First-principles data

We ran HISS+SOC on neutral O at an interstitial site in Zn4S3Te (space group #115) (periodic cell with 32 atoms) and found that its calculated width of the largest electronic gap close to EF is 2.443 eV and its calculated energy of the lowest unoccupied state relative to the highest occupied state is 2.443 eV.
We ran HSE06 on 2H-AlCuO2 (space group #194) and found that its calculated width of the largest electronic gap close to EF is 3.485 eV and its calculated energy of the lowest unoccupied state relative to the highest occupied state is 3.485 eV.
We ran r2SCAN on neutral interstitial Cs in SnCs2Cl4Br2 (space group #139) (periodic cell with 36 atoms) (remark: doubtful: the moment doesn't fit the electron count, so bands are partly filled on this k-mesh) and found that its calculated width of the largest electronic gap close to EF is 2.542 eV and its calculated energy of the lowest unoccupied state relative to the highest occupied state is 0.000 eV.
We ran HSE06 on substitutional Sb on the Se site in ZnLiRbSe2 (space group #119) (sublattice concentration 1/18) and found that its calculated width of the largest electronic gap close to EF is 1.292 eV, its calculated energy of the lowest unoccupied state relative to the highest occupied state is 1.292 eV, its net spin magnetization integrated over the cell is 1 μ_B and its maximum local spin moment is 0.355 μ_B.
When substitutional Nb on the W site in WN2 (space group #227) (sublattice concentration 1/8) is calculated with PBEsol, the calculated width of the largest electronic gap close to EF is 0.844 eV and the calculated energy of the lowest unoccupied state relative to the highest occupied state is 0.000 eV.
We ran TPSSh on ScCr2AlS6 (space group R3) and found that its calculated width of the largest electronic gap close to EF is 1.454 eV, its calculated energy of the lowest unoccupied state relative to the highest occupied state is 1.454 eV and its maximum local spin moment is 3.000 μ_B.
When substitutional Pb on the Ga site (site 4 of 5) in Ga5In3Se8 (space group #156) (sublattice concentration 1/15) is calculated with HSE06+D3(BJ) (remark: doubtful), the calculated width of the largest electronic gap close to EF is 0.316 eV and the net spin magnetization integrated over the cell is 1 μ_B.
As measured, undoped SbSI (Pnma) has a band gap of 1.9 eV (powder, room-temperature diffuse reflectance). We ran r²SCAN+D4 on substitutional Hg on the Sb site in paraelectric SbSI (space group #62) (sublattice concentration 1/8) and found that its calculated width of the largest electronic gap close to EF is 1.492 eV and its calculated energy of the lowest unoccupied state relative to the highest occupied state is 0.000 eV.